Calculated properties

| Formula | Symmetry | Case | Theory | Remark | Result | expt. |
|---|---|---|---|---|---|---|
| Sc3In3Ga2N8 | C2/m | neutral Ga-on-In antisite (site 1 of 2), 48-atom cell, from the pure elements | r2SCAN | - | E_form -0.50 eV | - |
| As1 In4 N1 P2 | Amm2, no. 38 | neutral antisite phosphorus on the nitrogen sublattice, 32-atom cell, from the pure elements | PBEsol | - | E_form -1.43 eV | - |
| Au2 Ga4 Sr3 (010) surface | C2/m, no. 12 | 9.0 Å film | HSE06 | doubtful: it includes the strain energy of another functional's geometry | E_surf 0.86 J/m^2 | - |
| Ir2 Mg1 Nb2 | P4/mbm, no. 127 | hafnium-for-niobium substitution, 1 in 12 | PBEsol | - | electronic density of states near the Fermi level (within about 0.4 eV) 0.640 states/eV per atom | - |
| Ru2B3 | P63/mmc | Zr substituting for Ru, 1 in 16 | PBEsol | - | electronic density of states near the Fermi level (within about 0.4 eV) 0.239 states/eV per atom | - |
| P | - | Te substituting for P in a sheet, 1 in 48 | PBEsol | doubtful | WF 4.35 eV | - |
| Au9Ag2Sn | P4/mmm | neutral Ag vacancy, 24-atom cell | HSE03 | - | electronic density of states near the Fermi level (within about 0.4 eV) 0.300 states/eV per atom | - |
| Ho1 Mg1 Sn1 | I4/mmm, no. 139 | - | PET-OMat-S (machine-learned potential) | - | cell volume per atom 25.4 Å³ per atom | - |
| As1 Cl1 S1 | P3m1, no. 156 | - | rVV10 | - | cell volume per atom 23.1 Å³ per atom | - |
| LaPdSb2 | - | (100) film, about 9 Å thick, with Bi for the outermost Sb | HSE06 | - | WF 3.74 eV | - |
| B1 PuSb | - | - | optPBE-vdW | - | cell volume per atom 31.1 Å³ per atom | volume = 30.39 Å³/atom (diffraction) |
| Ga1 N6 Sc5 | C2/m, no. 12 | zirconium-for-scandium substitution (site 2 of 3), 1 in 15 | HSE06 | doubtful: it includes the strain energy of another functional's geometry | energy of substitution 0.40 eV | - |
| Al1 As1 Ga2 Se3 (010) surface | Cm, no. 8 | 3.9 Å film | PBEsol | - | ionization energy 5.97 eV | - |
| Hf1 Se4 Zr1 | Pc, no. 7 | - | LAK | - | direction-averaged hole mass m_h (harmonic mean) 0.332 mₑ | - |
| Ta3Cu2Al3 | P3m1 | - | HSE06 | - | electronic density of states near the Fermi level (within about 0.2 eV) 0.319 states/eV per atom | - |
| Eu1 F1 Sb1 Zn1 | P4/nmm, no. 129 | - | SevenNet-0 (machine-learned potential) | - | lowest optical phonon frequency at Γ (imaginary shown as negative) 41.32 1/cm | - |